Pt3TeSe5 in P31m, ε_[11-20] = +3%, uniaxial by rev-vdW-DF2 -> average DOS within approximately ±0.2 eV of the Fermi level 0.296 states/eV per atom, strain-induced change in total energy 6.635 meV/atom, applied uniaxial stress (σ > 0 for tension) 3.452 GPa
TaMo3S8 in Imm2 by LDA -> average DOS within approximately ±0.4 eV of the Fermi level 0.273 states/eV per atom
Na3Bi2 in C2/c, ε_[100] = -1.2%, uniaxial by PBE (remark: doubtful) -> average DOS within approximately ±0.2 eV of the Fermi level 0.291 states/eV per atom
InGa3Te4 in P3m1 by SevenNet-l3i5+D3(BJ) (machine-learned potential) -> average volume per atom 31 Å^3/atom
Na2MgSi2O6 in R-3 by MACE-MPA-0 (machine-learned potential) -> lowest Γ-point phonon frequency excluding acoustic modes (imaginary reported as negative) 118.8 cm⁻¹
Mg2Zn3O5 in R3m, at 1.5 GPa by PBEsol -> CBM effective mass 0.22 m₀
LiFeHf2F11 in C2/m by r2SCAN -> magnetic moment per atom 0.3 μB per atom
Sr2V3Ir in P63/mmc by PBE -> average volume per atom 24 Å^3/atom
Sc3In2N5 in R-3m, +2.4% biaxial strain parallel to (0001), zero out-of-plane strain by PBEsol -> harmonic mean of the directional hole effective masses 0.564 m₀, strain-induced change in total energy 19.61 meV/atom, mean in-plane stress (negative in compression) 10.87 GPa
Ti2SO in Imm2, ε_[100] = +1%, uniaxial by PBE -> calculated electronic band gap 0.0 eV
BaSrZr2O6 in Amm2, -1.2% uniaxial strain along [001] by PBEsol -> d_max from Zr to its first coordination shell 2.104 Å, mean ε_trans 0.324 %
Co3Zn2O8 in P63mc by HSE03 -> calculated electronic band gap 1.5 eV
Sn3Se4S2, free-standing 2D crystal, uniaxial ΔL/L0 = -2% along the in-plane direction orthogonal to a shortest lattice vector by PBE -> harmonic mean of the directional hole effective masses 0.398 m₀, strain-induced change in total energy 3.316 meV/atom, σ2D (uniaxial, tensile positive) -1.282 N/m
SnS in Fm-3m, cell parameters taken from GeS by PBEsol -> calculated electronic band gap 0.0 eV [lab value: unstrained SnS (orthorhombic, Pnma): band gap = 1.07 eV (ceramic)]
Ga2SeTe2, free-standing 2D crystal by MS2 -> calculated electronic band gap 0.0 eV
Ru5Ni in P-6m2, cell parameters taken from Ru5Rh by LDA -> average DOS within approximately ±0.2 eV of the Fermi level 0.983 states/eV per atom
rutile-type BeF2 by PBEsol -> calculated minimum direct band gap 8.551 eV
CuB2I8 in P-3m1 by PBE+D3(BJ) -> average DOS within approximately ±0.4 eV of the Fermi level 0.451 states/eV per atom
Cd5HgTe6 in P3m1 by PBEsol (remark: doubtful: the gap is so narrow that the bands may be inverted) -> CBM effective mass 0.03 m₀
TiTaSiGe in Pmmn, biaxially strained by +2.4% in the (100) plane by MACE-MPA-0 (machine-learned potential) -> strain-induced change in total energy 11.34 meV/atom, mean in-plane stress (negative in compression) 4.581 GPa
Sc3InN4 in C2/m by PBE -> heat of formation -1.4 eV atom⁻¹
Ba2ZrTiO6 in P4mm, +3% biaxial strain in the (001) plane, other dimensions held by B3LYP -> calculated minimum direct band gap 4.187 eV
SrAgMnAs2 in I-4m2 by r2SCAN -> average volume per atom 22 Å^3/atom
NbPtTe4 in P2/m by LDA (remark: doubtful: it includes the strain energy of another functional's geometry) -> heat of formation -0.3 eV atom⁻¹
antifluorite Rb2Se, biaxially strained by +0.8% in the (110) plane by PBE -> strain-induced change in total energy 0.379 meV/atom, mean in-plane stress (negative in compression) 0.185 GPa
GeSi3 in Pmn21, +3% biaxial strain in the (010) plane by PBE -> lowest Γ-point phonon frequency excluding acoustic modes (imaginary reported as negative) 100.5 cm⁻¹
B2 RuAl, +2.4% biaxial strain parallel to (001), zero out-of-plane strain by MACE-MPA-0 (machine-learned potential) -> strain-induced change in total energy 20.87 meV/atom, mean in-plane stress (negative in compression) 9.609 GPa
double perovskite Ba2CaIrO6 by PBE (remark: not the ground state) -> lattice parameter along the a axis 8.449 Å, ρ 6.640 g/cm3, mean nearest-neighbour distance 2.190 Å [lab value: a = 8.364 Å (298 K, diffraction)]
ZrVN2 in P4/mmm by MACE-MPA-0 (machine-learned potential) -> average volume per atom 11 Å^3/atom
Zn3GeO4 in R3m, biaxially strained by +1% in the (0001) plane by rev-vdW-DF2 -> strain-induced change in total energy 1.397 meV/atom, mean in-plane stress (negative in compression) 1.948 GPa
InAlN2 in I-42d, biaxially strained by +1.2% in the (001) plane by MS2 -> calculated electronic band gap 1.4 eV [lab value: Al0.5In0.5N (alloy, wurtzite, P63mc): optical gap = 2.56 eV (film, sputtered on sapphire, degenerate n-type 10^20-10^21 cm-3, Burstein-Moss shifted)]
TaW6 in C2/m, -3.6% biaxial strain parallel to (001), zero out-of-plane strain by GFN1-xTB (tight binding) -> strain-induced change in total energy 117.6 meV/atom, mean in-plane stress (negative in compression) -35.44 GPa